| Compound | Space group | System | Functional | Volume [Å³/atom] | experiment |
|---|---|---|---|---|---|
| monoclinic Cu4SnSiS6 | Cm | - | DFT (PBEsol) | 18.3 | - |
| cubic MgNiCuZn | F-43m | at 2.5 GPa | DFT (PBEsol) | 12.6 | - |
| cubic ScZn3 | Pm-3m | - | DFT (PBEsol) | 16.1 | - |
| rhombohedral Ga4BP4Sb | R3m | at 12 GPa | HSE12s | 18.0 | - |
| trigonal InSnGaF6 | P3 | - | DFT (LDA) | 14.1 | - |
| LuNbO4 | F-43m | - | hybrid DFT (HSE06) | 30.8 | - |
| In2GaNSb2 | P3m1 | -1.5% biaxial strain in the (11-20) plane | DFT (PBEsol) | 25.2 | - |
| Ga4BAs5 | R3m | - | DFT (r2SCAN) | 21.0 | - |
| orthorhombic gallium orthovanadate | Cmcm | - | hybrid DFT (HSE06) | 11.5 | - |
| monoclinic bismuth(III) bromide | C2/m | - | rVV10 | 35.6 | volume 36.37 Å³/atom (diffraction) |
| Cu2O | Pn-3m | +3% biaxial strain in the (110) plane | PBEsol+U | 12.4 | unstrained Cu2O (Pn-3m): volume 12.97 Å³/atom (diffraction) |
| monoclinic Li2Al2Te3Se | C2 | - | hybrid DFT (HSE06) | 28.1 | - |
| orthorhombic PtZn2Cu | Cmmm | - | DFT (r2SCAN) | 13.5 | - |
| CuPt3 | P4/mmm | - | DFT (LDA) | 13.8 | - |
| tetragonal LaIrAs | I41md | -2% biaxial strain in the (100) plane | PET-MAD-S 1.6 (machine-learned potential) | 21.8 | - |
| rhombohedral BaIr | R-3m | at 6 GPa | DFT (r2SCAN) | 26.2 | - |